1. AlN2Zr7 [Fm-3m]: PET-MAD-S 1.6 (machine-learned potential) formation energy from the elements -0.96 eV per atom
2. Hg5LaSr4 [P4/mmm]: r2SCAN+rVV10 electronic density of states near the Fermi level (within about 0.2 eV) 0.660 states/eV per atom
3. CuO2TeTl5 [P4/mmm]: DFT (r2SCAN) average volume per atom 28.4 Å^3/atom
4. VSnO2 [R-3m]: DFT (r2SCAN) electronic density of states near the Fermi level (within about 0.2 eV) 0.319 states/eV per atom, average Fermi velocity 4.659 10⁵ m/s, spin polarization near E_F 70.38 %, max. atomic spin moment m_s 1.647 μ_B
5. C16H8Br2P2O2 [P21/c]: rVV10 (remark: doubtful: the cells may differ in a second way, such as a distortion that only some of them made, so their differences needn't come from the stated change) lowest zone-center optical phonon frequency (negative if imaginary) 12.58 cm^-1
6. AlInO3 [R3c], biaxial ε_∥ = -1.5%, (0001) plane: SCAN+rVV10 theoretical direct band gap 3.200 eV
7. CdCu2Ga2S6Zn [P1], biaxial ε_∥ = -2.4%, (001) plane: DFT (PBEsol) electron band mass 0.12 m_0
8. rutile O2V [P4_2/mnm], under +4.5% shear between [001] and [100]: DFT (PBEsol) electronic density of states near the Fermi level (within about 0.2 eV) 0.513 states/eV per atom, spin polarization near E_F 82.42 %, max. atomic spin moment m_s 1.015 μ_B, energy difference ΔE with respect to the unstrained lattice 8.205 meV atom⁻¹, stress in shear 6.015 GPa
9. Au3CoSn4 [P-3m1]: hybrid DFT (HSE06) lowest zone-center optical phonon frequency (negative if imaginary) 48.15 cm^-1
10. HfPdSb [P-62m], biaxial ε_∥ = +1%, (0001) plane: DFT (LDA) electronic density of states near the Fermi level (within about 0.2 eV) 0.733 states/eV per atom, energy difference ΔE with respect to the unstrained lattice 1.683 meV atom⁻¹, average of the two in-plane principal stresses (tension taken as positive) 1.484 GPa
11. 1T-Se2Ti [P-3m1]: r2SCAN+D3(BJ) electronic density of states near the Fermi level (within about 0.2 eV) 0.222 states/eV per atom, average Fermi velocity 3.231 10⁵ m/s, VRH shear modulus G 26.44 GPa, Young's modulus (Voigt–Reuss–Hill average) 64.43 GPa, second-order elastic constant C11 121.1 GPa, second-order elastic constant C12 26.96 GPa; vs lab value: C11 = 120 GPa (trigonal, single crystal, inelastic neutron scattering), C12 = 42 GPa
12. A15 Cr3Ge, under uniaxial strain of +0.5% in the [111] direction: MACE-MPA-0 (machine-learned potential) energy difference ΔE with respect to the unstrained lattice 0.287 meV atom⁻¹, uniaxial stress (tension positive) 1.538 GPa